crystal	space group	case	theory	result	measured
Ca1 N3 O1 Y3	P4/mmm, #123	-	DFT-r2SCAN	density 5.23 g/cm³; energy above competing phases 23 meV/atom; cohesive energy 6.21 eV/atom	-
Cu1 Sc1 Se2	P3m1, #156	-	DFT-PBE	magnetic moment 0.00 μB/atom	-
TeSe2	C2	-	diffusion Monte Carlo on cohesion (with LDA's fixed nodes, against r2SCAN+rVV10)	correction by diffusion Monte Carlo to the cohesive energy -0.21 eV per atom	-
Tl3 Zr5	I4/mcm, #140	non-spin-polarized	DFT-r2SCAN	bulk modulus 105 GPa	-
B1 Ni1 O3	R-3, #148	compare: mixture	DFT-PBEsol	volume in PBEsol 8.11 Å³ per atom; formation energy in PBEsol -1.560 eV per atom; largest moment on an atom in PBEsol 1.23 μB	-
As2 Fe4 Na1	P42/mnm, #136	-	DFT-r2SCAN	volume 15.4 Å³/atom	-
H3 I4 N1 P2	P1, #1	-	PBE+D3	density 3.87 g/cm³	-
CrVI3Cl	C2/c	-	r2SCAN+U+rVV10	volume 30.6 Å³/atom	-
MgSb2O6	P42/mnm	-	DFT-PBE	formation energy -1.70 eV/atom	formation enthalpy -2.007 eV/atom (bystromite (tetragonal), powder, 298.15 K, high-temperature oxide melt solution calorimetry)
Cr2 N3 P1	Cmc21, #36	-	DFT-r2SCAN	largest atomic moment 2.85 μB; magnetisation 0.00 T; lead of parallel spins over the best other order -386 meV per magnetic atom	-
B1 Cu1 S2	I-42d, #122	-	DFT-HSE06	calculated band gap 2.74 eV	optical gap 3.61 eV (at an unstated temperature, by diffuse reflectance, on a powder)
rubidium ozonide	P21/c, #14	-	DFT-r2SCAN	largest atomic moment 0.29 μB; magnetisation 0.00 T; lead of parallel spins over the best other order -1 meV per magnetic atom	-
Cr1 F1 I5 Rb3	Pm, #6	-	r2SCAN+rVV10	magnetic moment 0.00 μB/atom	-
Mn2 Ni1 O6 Ti1	R3, #146	-	r2SCAN+U	largest atomic moment 4.09 μB; magnetisation 0.46 T; lead of parallel spins over the best other order -21 meV per magnetic atom	-
Au1 Cu1 In2 Te4	P-42m, #111	-	DFT-HSE06	calculated least direct gap 1.27 eV	-
As4 Ga1 Rb1 Zn4	I-4m2, #119	-	DFT-r2SCAN	volume 22.7 Å³/atom	-
RbBa2Br5	I4/mcm	-	DFT-PBE	formation energy -2.11 eV/atom	-
Au1 La2	P-62m, #189	-	DFT-r2SCAN	magnetic moment 0.00 μB/atom	-
trigonal Bi2Ge2Te5	-	-	r2SCAN+rVV10	volume 31.3 Å³/atom	-
Cl6 K2 Mn1 V1	Pmc21, #26	-	r2SCAN+U+rVV10	volume 24.9 Å³/atom	-
Hg1 Pt1 Rb2	Fm-3m, #225	-	DFT-r2SCAN	density 7.09 g/cm³; cohesive energy 1.93 eV/atom	-
calcite-type chromium orthoborate	-	-	PET-OMat, Reuss's bound at 300 K (on a structure that the potential relaxed and DFT didn't)	Reuss bulk modulus at 300 K by a learned potential 192 GPa	-
K2NiF4-type dicalcium germanate	-	-	the RPA on formation and cohesion (on PBEsol's orbitals)	cohesive energy by the RPA 5.02 eV per atom; formation energy by the RPA -2.69 eV per atom	-
Cu4 Pt5 Sb1	P-1, #2	-	a Pourbaix diagram (r2SCAN, with tabulated energies of ions and oxides)	share of its atoms other than O and H that dissolve or leave as gas at pH 1 and 0.8 V 40 %; volume of the solids with oxygen that it turns into at pH 1 and 0.8 V, over its own 0.3; driving force to decompose in water at pH 1 and 0.8 V 0.47 eV per atom	-
La2ScO4	Cmce	-	DFT-PBE	density 6.11 g/cm³; energy above competing phases 133 meV/atom; cohesive energy 6.77 eV/atom; states at Fermi level 0.45 per eV per atom	-
Co3 O6 Sr1	P-31c, #163	-	r2SCAN+U	volume 12.0 Å³/atom	-
rhombohedral Cr2S3	R-3	-	DFT-r2SCAN	density 3.86 g/cm³; energy above competing phases -55 meV/atom; cohesive energy 4.21 eV/atom	density 3.77 g/cm³ (rhombohedral); Cr2S3 (phase not stated): cohesive energy 4.05 eV per atom (heats of formation)
C15 CaPd2	-	-	DFT-r2SCAN	magnetic moment 0.00 μB/atom	-
scheelite-type potassium tetraoxoruthenate(VII)	-	-	r2SCAN+rVV10	calculated band gap 0.19 eV	-
Ba2 Sb2 V1	Ibam, #72	-	r2SCAN+rVV10	formation energy -0.89 eV/atom	-
C1 Cr1 Ga1 Mn1	P63mc, #186	-	DFT-r2SCAN	volume 11.6 Å³/atom	-
F6 K1 Lu1 Yb1	P-6, #174	-	the free ion's multiplets	free f ion's effective moment at 300 K 0.00 μB	-